Simulation summary

With MACE-MPA-0 (machine-learned potential), we obtain for KPb2AsF2 (space group P-6m2) (pressurized to 2 GPa) a volume of 23.6 Å³/atom.
With PET-OMAD-S (machine-learned potential), we obtain for Ti2MoRu3Si3 (space group Amm2) a volume of 13.9 Å³/atom.
Calculations on Mo6Al7 (space group R-3m) (uniaxial strain ε = +1.6% along [11-20]) with SevenNet-0 (machine-learned potential) yield a volume of 15.3 Å³/atom.
With PET-MAD-S 1.6 (machine-learned potential), we obtain for CdB2CGe (space group Ima2) (pressurized to 9 GPa) a volume of 12.5 Å³/atom.
Calculations on NiCu2Ti (space group F-43m) with SevenNet-0 (machine-learned potential) yield a volume of 12.7 Å³/atom.
With r2SCAN, we obtain for HfGe2TiO8 (space group C2/m) (ε_biax = +2% in the (010) plane) a volume of 10.7 Å³/atom.
Calculations on WNb2 (space group P-3m1) (+1% biaxial strain in the (0001) plane) with PBEsol yield a volume of 16.8 Å³/atom.
Experimentally, Cs2TeCl6 (Fm-3m) at ambient pressure has a volume of 31.65 Å³/atom (diffraction). With PBEsol, we obtain for cesium tellurium chloride (space group Fm-3m) (pressurized to 1 GPa) a volume of 29.2 Å³/atom.
With PBE, we obtain for PdNi6AgIn4 (space group Pmm2) (ε_biax = +1.5% in the (001) plane) a volume of 17.3 Å³/atom.
In experiments on unstrained MgSiO3 (Pnma), the volume is 8.14 Å³/atom (298 K, diffraction). With PBEsol, we obtain for bridgmanite (MgSiO3) (space group Pnma) (-0.75% uniaxial strain along [100]) a volume of 8.2 Å³/atom.
Calculations on Cs2Cd2Br3Cl3 (space group R-3m) with PBEsol yield a volume of 30.7 Å³/atom.
With r²SCAN+D4, we obtain for In2Al3P2As3 (space group R3m) (at 4 GPa) a volume of 22.6 Å³/atom.
Calculations on In2PAs (space group P-4m2) (ε_biax = -0.5% in the (001) plane) with PBE+D3(BJ) yield a volume of 26.9 Å³/atom.
With PET-OMAD-S+D3(BJ) (machine-learned potential), we obtain for Na3VAs2Cl2 (space group Fmm2) (pressurized to 1 GPa) a volume of 21.2 Å³/atom.
In experiments on RuSb2 (Pnnm), the volume is 21.05 Å³/atom (diffraction). With PET-OMat-S+D3(BJ) (machine-learned potential), we obtain for marcasite-type ruthenium diantimonide (space group Pnnm) a volume of 21.1 Å³/atom.
Calculations on rubidium iron molybdate (space group P-3m1) (uniaxial strain ε = -1.5% along [1-100]) with LDA yield a volume of 15.4 Å³/atom.
In experiments on W (Im-3m), the volume is 15.85 Å³/atom (298 K, diffraction). With PBEsol, we obtain for W (space group Fm-3m) a volume of 16.0 Å³/atom.
Calculations on HfPtSe4 (space group P2/m) (ε_biax = +1.6% in the (100) plane) with PBE+D3(BJ) yield a volume of 22.8 Å³/atom.
With vdW-DF, we obtain for W2SSe3 (space group P3m1) a volume of 22.2 Å³/atom.
As measured, GaAs (F-43m) has a volume of 22.59 Å³/atom (diffraction). Calculations on cubic gallium arsenide with PBEsol yield a volume of 23.0 Å³/atom.
Calculations on OsIrS4 (space group P2/m) (pressurized to 1 GPa) with rVV10 yield a volume of 18.0 Å³/atom.
Calculations on Al2Se2ClBr (space group Pmm2) (ε_biax = -1.2% in the (001) plane) with PET-MAD-S 1.6+D3(BJ) (machine-learned potential) yield a volume of 22.2 Å³/atom.
With PBEsol, we obtain for CdTa2O6 (space group C2/m) a volume of 13.3 Å³/atom.
Calculations on Ga2AlP3 (space group P63mc) with PBE+D3(BJ) yield a volume of 20.3 Å³/atom.